Calculated properties

A neutral As-site vacancy (site 3 of 3) in Al6 As5 P1 (space group C222) (48 atoms/cell) was studied in DFT (PBEsol) (remark: doubtful: the moment doesn't fit the electron count, so bands are partly filled on this k-mesh), where its net spin magnetic moment per cell equals 0.750 μB and its largest single-site spin moment (m_max) equals 0.046 μB. Within HSE06 hybrid DFT, neutral Ag on the Si site (site 1 of 3) in Ag1 La2 Ni3 Si4 (space group P-4m2) (30-atom supercell, elemental reference states) (remark: doubtful: it includes the strain energy of another functional's geometry) is found to have a formation energy E_f of 1.92 eV. A (11-20) slab of Ba1 Co2 F6 (space group P-31m) (thickness t = 8.0 Å) was studied in PET-OMat-S (machine-learned potential), where its surface formation energy equals 0.49 J/m^2. Within r2SCAN meta-GGA, a neutral Ti-site vacancy in dititanium nitride (space group P-3m1) (27 atoms/cell) is found to have a mean density of states in a window of roughly ±0.4 eV centred on E_F of 0.729 states/eV per atom. Within r2SCAN meta-GGA, Ca2 Ga1 Pt2 Sn3 (space group Cm) is found to have a cell volume per atom of 21.9 Å3/atom. Within r2SCAN meta-GGA, neutral Cu on the Pd site (site 1 of 3) in Cu1 O6 Pd3 (space group R3) (40 atoms/cell) is found to have a mean density of states in a window of roughly ±0.4 eV centred on E_F of 0.549 states/eV per atom. Within vdW-DF2, a (110) slab of Co1 Ir2 Pt1 (space group P4mm) (thickness t = 7.6 Å) is found to have a mean density of states in a window of roughly ±0.2 eV centred on E_F of 1.558 states/eV per atom, a spin polarization near E_F of -11.97 % and a largest single-site spin moment (m_max) of 1.468 μB. A neutral Sb-on-As antisite in Al6P3AsSb2 (space group P3m1) (48-atom cell) was studied in HSE06 hybrid DFT, where its average outward displacement of the defect's nearest neighbors equals 0.126 Å and its maximum host-atom displacement Δr_max equals 0.138 Å. Within DFT (PBEsol), Cd4 Mg1 S2 Se4 Zn1 (space group Cm) is found to have a hole effective mass (harmonic mean over directions) of 0.281 m₀ and an energy of mixing ΔE_mix (reference states: MgZn5S2Se4 and MgCd5S2Se4, both in space group Cm) of 4.005 meV/atom. Within TM, a Pb-for-Al substitution in Ti2AlC MAX phase (space group P63/mmc) (doped with 12.5% lead) is found to have a mean density of states in a window of roughly ±0.4 eV centred on E_F of 0.364 states/eV per atom. Within N12, a (110) slab of Ga1 Sc2 Zn1 (space group Fm-3m) (thickness t = 11.7 Å) is found to have a mean density of states in a window of roughly ±0.2 eV centred on E_F of 0.996 states/eV per atom. Within SOGGA, Al1 Ge4 La2 Zn3 (space group C222) is found to have a mean density of states in a window of roughly ±0.4 eV centred on E_F of 0.415 states/eV per atom. A (001) slab of ordered Sn0.25Ge0.75 (space group Cmcm) (slab thickness 8.3 Å, H-passivated) was studied in HSE06 hybrid DFT, where its IP equals 4.74 eV. Within AM05, a Ta-for-Ti substitution in Ga1 Ir1 Mg1 Ti1 (space group F-43m) (1 out of 16) (remark: doubtful: it includes the strain energy of another functional's geometry) is found to have a ΔE_sub of 1.54 eV. Ti4ZnGeC2 (space group P-6m2) was studied in DFT (PBEsol), where its bulk elastic modulus equals 149 GPa. RbFeS2 (space group C2/c) was studied in r2SCAN meta-GGA, where its net spin moment equals 0.75 μB/atom. Ir1 Ni2 Pd1 Si8 Ta4 (space group Cm) was studied in DFT (PBEsol), where its cell volume per atom equals 14.3 Å3/atom. Within HISS, Pb5ZnS5Te (space group P1) is found to have a theoretical largest E_g near the Fermi energy of 1.598 eV and a theoretical energy gap between occupied and unoccupied states of 1.598 eV. A Ta-for-Nb substitution in Mo4 Nb3 (space group R-3) (doped with 16.7% tantalum) was studied in SCAN+rVV10, where its mean density of states in a window of roughly ±0.4 eV centred on E_F equals 0.588 states/eV per atom. A neutral Ga-site vacancy in Ga2 Ge1 Rh5 (space group Pbam) (32-atom supercell, elemental reference states) was studied in HSE06 hybrid DFT (remark: doubtful: it includes the strain energy of another functional's geometry), where its formation energy E_f equals 3.90 eV. β-trisilicon tetranitride was studied in WC, where its theoretical largest E_g near the Fermi energy equals 4.087 eV and its theoretical energy gap between occupied and unoccupied states equals 4.087 eV. In experiments on Si3N4 (amorphous), the band gap is 5.0 eV (298 K). Fe3 La1 O9 Sr2 (space group P-3m1) was studied in HISS, where its largest single-site spin moment (m_max) equals 3.915 μB. When Fe3 La1 O9 Sr2 (P-3c1) is measured, the ordered moment is 2.53 μB (for Fe, 5 K, neutron powder diffraction). Fe substituting for Cr in EuCr2As2 (space group Immm) (1 in 16) was studied in PET-OMat-S (machine-learned potential), where its ΔE_sub equals -0.34 eV. Within r2SCAN+SOC, a Zn-for-As substitution (9-fold site) in As4 Ca1 Rh6 (space group P-6m2) (1 out of 12) is found to have a mean density of states in a window of roughly ±0.4 eV centred on E_F of 0.465 states/eV per atom. Co1 Ge1 Zr2 (space group Pmc21) was studied in MS-B86bl (remark: doubtful: it includes the strain energy of another functional's geometry), where its heat of formation equals -0.64 eV/atom. A neutral Mg vacancy (next to 8 Mg) in Mg5Sc3 (space group I4/mmm) (32-atom cell, Mg-rich) was studied in OFR2 (remark: doubtful: it includes the strain energy of another functional's geometry), where its formation energy E_f equals 1.53 eV. Within PBEsol+DMFT, neutral Co on the Ge site in Co3 Ga3 Ge1 (space group R-3m) (28 atoms/cell) is found to have a largest lasting magnetic moment of any d shell in the paramagnetic regime of 1.458 μB and a maximum instantaneous local moment of a d shell of 1.792 μB. An isolated sheet of orthorhombic tin(II) selenide (space group Pnma) (1-layer-thick film) was studied in r2SCAN+rVV10, where its hole effective mass (harmonic mean over directions) equals 0.190 m₀. Co1 Cu2 V1 Zr2 (space group C2/m) was studied in DFT (PBEsol), where its longitudinal sound velocity v_l (polycrystalline) equals 5.566 km/s, its S-wave velocity of the polycrystalline material equals 2.840 km/s and its Debye temperature from elastic constants equals 388.1 K. β-cobalt(II) pyroarsenate was studied in r2SCAN meta-GGA, where its heat of formation equals -1.27 eV/atom. Ba4 Bi3 Hg4 K4 Sb1 (space group P-43m) was studied in SevenNet-l3i5 (machine-learned potential), where its heat of formation equals -0.62 eV/atom. A Zn-for-Si substitution (next to 2 Si and 6 Zr) in zirconium disilicide (space group C2/c) (1 out of 20) was studied in DFT (PBEsol), where its ΔE_sub equals 0.41 eV.